DFT results

Task: estimate the DFT-r2SCAN result for KLaO6Zr2 (P4/mmm).
Answer: density 5.368 g/cm³, mean distance to the nearest neighbour 2.226 Å, lattice constant a 4.116 Å, lattice constant c 8.335 Å and mean distance from the Zr site to its 6 nearest neighbours 2.081 Å

Task: estimate the DFT-PBEsol result for Ba2CuO6U (Fm-3m).
Answer: density 7.784 g/cm³, mean distance to the nearest neighbour 2.242 Å, lattice constant a 8.309 Å and mean distance from the Cu site to its 6 nearest neighbours 2.089 Å

Task: estimate the DFT-PBEsol result for ZnInPS (R3m).
Answer: density 4.490 g/cm³, mean distance to the nearest neighbour 2.389 Å, lattice constant a 4.006 Å, lattice constant c 19.42 Å and mean distance from the S site to its 4 nearest neighbours 2.453 Å

Q: What does DFT-r2SCAN give for Mn5V4 (I4/mmm)?
A: The density is 7.633 g/cm³, the mean distance to the nearest neighbour is 2.451 Å, the lattice constant a is 8.544 Å, the lattice constant c is 2.852 Å and the mean distance from the Mn site to its first shell of neighbours is 2.608 Å.

Task: estimate the r²SCAN+D3(BJ) result for C4H6Se4 (P21/c).
Answer: density 3.408 g/cm³, mean distance to the nearest neighbour 1.354 Å, lattice constant a 3.406 Å, lattice constant b 12.62 Å, lattice constant c 8.477 Å and β of the conventional cell 98.17 °

Task: estimate the DFT-HSE06 result for Au2BInS4 (I-4).
Answer: density 6.801 g/cm³, mean distance to the nearest neighbour 2.150 Å, lattice constant a 5.525 Å, lattice constant c 10.36 Å and mean distance from the Au site to its 4 nearest neighbours 2.524 Å

Task: estimate the DFT-r2SCAN result for In4Sb2SeSn (Aem2).
Answer: density 5.452 g/cm³, mean distance to the nearest neighbour 2.784 Å, lattice constant a 9.268 Å, lattice constant b 9.249 Å and lattice constant c 12.80 Å

Task: estimate the DFT-PBEsol result for PtAg3 (Pm-3m).
Answer: density 13.39 g/cm³, mean distance to the nearest neighbour 2.833 Å, lattice constant a 4.007 Å and mean distance from the Ag site to its 12 nearest neighbours 2.833 Å

Task: estimate the DFT-HSE06 result for KNa2P (R3m).
Answer: density 1.590 g/cm³, mean distance to the nearest neighbour 2.972 Å, lattice constant a 4.934 Å, lattice constant c 17.24 Å and mean distance from the K site to its 11 nearest neighbours 3.644 Å

Task: estimate the DFT-r2SCAN result for HfPdCuIn (F-43m).
Answer: density 11.45 g/cm³, mean distance to the nearest neighbour 2.795 Å, lattice constant a 6.454 Å and mean distance from the Hf site to its 8 nearest neighbours 2.795 Å

Task: estimate the DFT-r2SCAN result for C4Si3V (R3m).
Answer: density 3.565 g/cm³, mean distance to the nearest neighbour 1.894 Å, lattice constant a 3.090 Å, lattice constant c 30.97 Å and mean distance from the V site to its 4 nearest neighbours 1.965 Å

Task: estimate the DFT-HSE06 result for H6MgPbSr (P3m1).
Answer: density 4.833 g/cm³, mean distance to the nearest neighbour 2.048 Å, lattice constant a 5.560 Å, lattice constant c 4.173 Å and mean distance from the Pb site to its 12 nearest neighbours 2.749 Å

Q: What does DFT-r2SCAN give for NiP6Sr (C2/m)?
A: The density is 3.450 g/cm³, the mean distance to the nearest neighbour is 2.315 Å, the lattice constant a is 7.702 Å, the lattice constant b is 8.038 Å, the lattice constant c is 5.985 Å and the β of the conventional cell is 120.4 °.

Q: What does HSE06+D3 give for Kr (P6_3/mmc) (remark: doubtful: the differences between the cells may be largely numerical noise or rounding)?
A: The density is 2.502 g/cm³, the mean distance to the nearest neighbour is 4.283 Å, the lattice constant a is 4.283 Å, the lattice constant c is 7.001 Å and the shortest distance from Kr to another atom is 4.283 Å.
As measured, Kr (P63/mmc) has a = 4 Å (film, 26 K). As measured, Kr (solid, Fm-3m) has a density of 3000 kg/m³ (solid at low temperature).

Task: estimate the DFT-r2SCAN result for N2SSr2 (C2/c).
Answer: density 3.814 g/cm³, mean distance to the nearest neighbour 2.079 Å, lattice constant a 14.22 Å, lattice constant b 4.151 Å, lattice constant c 7.128 Å and β of the conventional cell 103.1 °

Task: estimate the DFT-PBEsol result for Mo2Rh3 (I4/mmm).
Answer: density 11.45 g/cm³, mean distance to the nearest neighbour 2.627 Å, lattice constant a 3.249 Å, lattice constant c 13.76 Å and mean distance from the Mo site to its 14 nearest neighbours 2.852 Å